Simulation summary

With DFT-r2SCAN, we obtain for cubic Na₂Be₂O₃ (I2₁3, #199) a magnetic moment per atom of 0.00 Bohr magnetons per atom.

With DFT-HSE06, we obtain for rhombohedral Ba₃Er₂O₆ (R-3c, #167) (remark: 4f levels left out) a calculated band-gap energy of 4.99 eV.

With r²SCAN+rVV10, we obtain for Th(SeO3)F2 (P-1) an atomic volume of 14.4 A^3/atom.

Calculations on AgMoO2F4 (P2/m) with r²SCAN+U yield an atomic volume of 16.7 A^3/atom.

With r²SCAN+U, we obtain for CaBiO2Cl (P21/m) a calculated direct band gap of 3.91 eV.

Calculations on tetragonal Rb₂PdI₅ (P4/mmm, #123) with DFT-r2SCAN yield a magnetic moment per atom of 0.00 Bohr magnetons per atom.

Calculations on orthorhombic TlOF (Fddd, #70) with DFT-HSE06 yield a calculated direct band gap of 0.68 eV.

With DFT-r2SCAN, we obtain for orthorhombic WOsPt (Pnma, #62) (wavelength: 633, thickness: 10) a minimum plasma energy over polarizations of 2.65 eV, a reflectance at 633 nm of 60 %, a plasmonic quality factor −ε_1/ε_2 at 633 nm of 0.00, a L* value of 82, a color coordinate a* of 1 and a CIE b* of -2.

With DFT-r2SCAN, we obtain for monoclinic Cs₂AuO₂I (P2₁/m, #11) a magnetic moment per atom of 0.00 Bohr magnetons per atom.

Calculations on rhombohedral NbReO₆ (R3, #146) with r²SCAN+U yield a magnetic moment per atom of 0.00 Bohr magnetons per atom.

With G0W0 from r²SCAN, before the exciton, we obtain for triclinic InReO₄F₂ (P1, #1) a calculated QP gap E_g (G₀W₀, no e–h interaction) of 5.03 eV.

With PBEsol+DMFT at 600 K, we obtain for orthorhombic Ca₂CuO₃ (Immm, #71) (double counting: following, kelvin: 600) a magnetic-ion contribution to the states at the poorer edge of that gap of 51 %.

Calculations on tetragonal UAsSe (P4/nmm, #129) with DFT-r2SCAN yield a bulk modulus K of 83 GPa. Measurements on it find a bulk modulus of 99 GPa.

With DFT-r2SCAN, we obtain for BaMgTi2O6 (R3) a calculated band-gap energy of 3.53 eV.

With DFT-r2SCAN, we obtain for trigonal Ba₂Ga₃SiH₃ (P3m1, #156) an atomic volume of 19.0 A^3/atom.

Calculations on monoclinic MnCr₄VS₈ (P2/m, #10) with DFT-HSE06 yield a calculated band-gap energy of 2.10 eV.

With DFT-PBE, we obtain for cubic Nd₃Mg (Pm-3m, #221) a bulk modulus K of 35 GPa.

With r²SCAN+rVV10, we obtain for TlLu2CuS4 (P2/m) an atomic volume of 21.9 A^3/atom.

With DFT-HSE06, we obtain for orthorhombic Mg₃SiS₄Br₂ (Pnma, #62) a calculated direct band gap of 4.65 eV.

With HSEsol, we obtain for orthorhombic Mg₂BeN₂ (Ibam, #72) a magnetic moment per atom of 0.00 Bohr magnetons per atom.

Calculations on brownmillerite-type Sr₂Fe₂O₅ (Ima2, #46) with r²SCAN+U+rVV10 yield a magnetic moment per atom of 0.00 Bohr magnetons per atom.

Calculations on LiMn3O2(BO3) (Pm) with r²SCAN+U yield an atomic volume of 12.0 A^3/atom.

With r²SCANh, we obtain for pyrochlore Lu₂Ti₂O₇ an atomic volume of 11.3 A^3/atom.

Calculations on rock-salt BaO with DFT-r2SCAN yield a mass per unit volume of 5.98 g cm⁻³ and an energy of cohesion of 5.20 eV/atom. When BaO (Fm-3m) is measured, the density is 5.992 g/cm³ (rock salt, 298 K, X-ray density) and the cohesive energy is 5.0837 eV per atom (0 K).

With DFT-r2SCAN, we obtain for LuCoAl2 (Cmcm) a mass per unit volume of 7.16 g cm⁻³, a formation energy ΔE_cp relative to the most competing phases of 9 meV per atom, an energy of cohesion of 4.56 eV/atom and a density of states at the Fermi level of 0.67 per eV per atom.

With DFT-PBE, we obtain for trigonal CsTa₃O₆(SeO₃)₂ (P-3m1, #164) a ΔH_f of -2.15 eV/atom.

With r²SCAN+rVV10, we obtain for orthorhombic CsAgAu₂S₂ (Cmcm, #63) an atomic volume of 28.8 A^3/atom.

With DFT-r2SCAN, we obtain for orthorhombic ThNi₂Pt₃ (Imm2, #44) a magnetic moment per atom of 0.00 Bohr magnetons per atom.

With DFT-PBE, we obtain for orthorhombic LiBF₄ (Cmcm, #63) a ΔH_f of -2.95 eV/atom. Experiment gives LiBF4 (P3121) a formation enthalpy of -1843 kJ/mol (298.15 K, National Bureau of Standards critical evaluation of thermochemical measurements).

Calculations on hexagonal Gd₂CTe (P6₃/mmc, #194) with DFT-r2SCAN yield a magnetic moment per atom of 0.00 Bohr magnetons per atom.

Calculations on orthorhombic LaPtAl (Pnma, #62) with DFT-PBE yield a mass per unit volume of 9.09 g cm⁻³, a formation energy ΔE_cp relative to the most competing phases of -36 meV per atom, an energy of cohesion of 5.45 eV/atom and a density of states at the Fermi level of 0.54 per eV per atom.

Calculations on Bi3O2Se3 (I4/mmm) with r²SCAN+rVV10 yield a mass per unit volume of 8.24 g cm⁻³, a formation energy ΔE_cp relative to the most competing phases of 39 meV per atom and an energy of cohesion of 3.48 eV/atom.